{"formula": "Cd10SSe9", "sg": "Cm, #8", "xc": "Stillinger-Weber (force field)", "remark": "without LO-TO splitting", "highest zone-center phonon frequency [cm-1]": 351}
{"formula": "CdZnS2", "sg": "P3m1", "case": "+1.5% uniaxial strain along [1-100]", "xc": "GLLB-SC", "mean electron effective mass [m_e]": 0.18}
{"formula": "Ag5CuSn2", "sg": "Pmm2, #25", "xc": "PET-MAD-S 1.6 (machine-learned potential)", "remark": "without LO-TO splitting", "highest zone-center phonon frequency [cm-1]": 160}
{"formula": "TiSi", "sg": "Cmmm", "xc": "rSCAN", "density of states within about 0.2 eV of the Fermi level [states/eV per atom]": 0.503}
{"formula": "NbNH", "sg": "Pmn21, #31", "xc": "SevenNet-0 (machine-learned potential)", "bulk modulus [GPa]": 177}
{"formula": "GaAlN2", "sg": "P3m1, #156", "case": "uniaxial strain ε = +0.75% along [0001]", "xc": "GGA-PBE", "mean transverse strain [%]": -0.135}
{"formula": "body-centered cubic Au", "xc": "r²SCAN", "density of states within about 0.2 eV of the Fermi level [states/eV per atom]": 0.270, "mean Fermi velocity [10⁵ m/s]": 14.74}
{"formula": "InGaAlSb3", "sg": "P3m1", "xc": "MACE-MPA-0+D3(BJ) (machine-learned potential)", "bulk modulus [GPa]": 52}
{"formula": "YSc2InN4", "sg": "Pmm2, #25", "xc": "AM05", "mean electron effective mass [m_e]": 0.25}
{"formula": "FeCoNi2", "sg": "R-3m, #166", "case": "(0001) biaxial strain, ε_∥ = -1.5%, ε_⊥ = 0", "xc": "EAM (force field)", "energy relative to the unstrained cell [meV/atom]": 6.603, "mean in-plane stress, positive in tension [GPa]": -6.633}
{"formula": "NbVNi6", "sg": "C2/m, #12", "case": "under uniaxial strain of +2% in the [001] direction, other dimensions fixed", "xc": "MACE-MPA-0 (machine-learned potential)", "energy relative to the unstrained cell [meV/atom]": 4.509, "uniaxial stress, positive in tension [GPa]": 6.061}
{"formula": "InBN2", "sg": "P3m1, #156", "xc": "rev-vdW-DF2", "formation energy [eV/atom]": 0.5}
{"formula": "In4AlP5", "sg": "Cm", "case": "-2.25% uniaxial strain along [010], other dimensions held", "xc": "GGA-PBEsol", "calculated smallest direct gap [eV]": 0.988, "lab value": "Al0.2In0.8P (P63mc): band gap = 1.8 eV (nanostructure, 300 K, broad cathodoluminescence peak assigned to the shell)"}
{"formula": "Mg10TlGa", "sg": "C2, #5", "case": "ε_biax = -1.5% in the (001) plane", "xc": "GGA-PBE", "remark": "doubtful", "energy relative to the unstrained cell [meV/atom]": 2.127}
{"formula": "WNb2C3", "sg": "P-3m1", "case": "+2% biaxial strain in the (0001) plane", "xc": "revPBE", "density of states within about 0.2 eV of the Fermi level [states/eV per atom]": 0.418}
{"formula": "rock-salt ZrN", "sg": "Fm-3m, #225", "xc": "GGA-PBEsol", "density of states within about 0.2 eV of the Fermi level [states/eV per atom]": 0.325, "mean Fermi velocity [10⁵ m/s]": 10.39, "shear modulus (Hill average) [GPa]": 162.8, "Young's modulus (Hill average) [GPa]": 406.6, "elastic constant C11 [GPa]": 589.4, "elastic constant C12 [GPa]": 110.2, "lab value": "shear modulus = 159 GPa (NaCl type), Young's modulus = 510 GPa (fcc), C11 = 471 GPa (rock salt), C12 = 88 GPa (rock salt)"}
{"formula": "NbO2", "sg": "C2/m, #12", "case": "uniaxial strain ε = -3% along [001]", "xc": "GGA-PBE", "lattice constant a [Å]": 13.28, "lattice constant b [Å]": 3.910, "lattice constant c [Å]": 6.664, "density [g/cm³]": 5.092, "mean distance to the nearest neighbour [Å]": 1.939, "shortest distance from O to its first shell of neighbours [Å]": 1.785, "lab value": "unstrained NbO2 (I41/a): density = 5.9 g/cm³ (single crystal, 293 K)"}
{"formula": "Mg3VN3", "sg": "Cmcm", "xc": "GGA-PBEsol", "mean electron effective mass [m_e]": 0.18}
{"formula": "W2MoO9", "sg": "Cmmm, #65", "case": "uniaxial strain ε = -1.5% along [010]", "xc": "PET-OMat-S (machine-learned potential)", "energy relative to the unstrained cell [meV/atom]": 3.738, "uniaxial stress, positive in tension [GPa]": -5.111}
{"formula": "RuNbO4", "sg": "I-4m2, #119", "xc": "r²SCAN", "net magnetic moment [μB/atom]": 0.2}
{"formula": "GaRu2Al", "sg": "Fm-3m, #225", "case": "keeping the GaNi2Al lattice", "xc": "GGA-PBEsol", "bulk modulus [GPa]": 375}
{"formula": "Al3PAsSb", "sg": "Imm2, #44", "xc": "PBEsol0", "calculated smallest direct gap [eV]": 2.535}
{"formula": "ZrTaNb2N4", "sg": "P-6m2", "case": "-3% uniaxial strain along [0001]", "xc": "r²SCAN", "density of states within about 0.2 eV of the Fermi level [states/eV per atom]": 0.248, "energy relative to the unstrained cell [meV/atom]": 18.82, "uniaxial stress, positive in tension [GPa]": -17.94}
{"formula": "K2NiF4-type Ba2SnO4", "case": "ε_biax = +1.5% in the (001) plane", "xc": "GGA-PBE", "calculated smallest direct gap [eV]": 3.037}
{"formula": "RuBi2FeO6", "sg": "R3", "xc": "GGA-PBEsol", "density of states within about 0.2 eV of the Fermi level [states/eV per atom]": 0.674, "largest spin moment on one atom [μB]": 3.599}
{"formula": "MgSn5O6", "sg": "Pm, #6", "xc": "PBE+D3(BJ)", "volume [Å³/atom]": 18}
{"formula": "CsCl-type SiRu", "case": "ε_biax = -0.8% in the (001) plane", "xc": "AM05+SOC", "volume [Å³/atom]": 12}
{"formula": "LiFeS2", "sg": "C2/m, #12", "xc": "GGA-PBEsol", "remark": "doubtful", "density of states within about 0.4 eV of the Fermi level [states/eV per atom]": 0.725}
{"formula": "In5Ga3Te8", "sg": "C2", "case": "+0.8% biaxial strain in the (100) plane", "xc": "PET-OMAD-S (machine-learned potential)", "energy relative to the unstrained cell [meV/atom]": 0.688, "mean in-plane stress, positive in tension [GPa]": 0.446}
{"formula": "Ba2HfTiO6", "sg": "Fm-3m, #225", "xc": "HSE", "calculated smallest direct gap [eV]": 3.841}
{"formula": "Ta3WMo4N4", "sg": "P4mm, #99", "case": "(001) biaxial strain, ε_∥ = +1.5%, ε_⊥ = 0", "xc": "DFT-LDA", "density of states within about 0.4 eV of the Fermi level [states/eV per atom]": 0.316}
{"formula": "Al2B2N3P", "sg": "Pmm2, #25", "case": "external pressure of 1 GPa", "xc": "rev-vdW-DF2", "mean electron effective mass [m_e]": 0.45}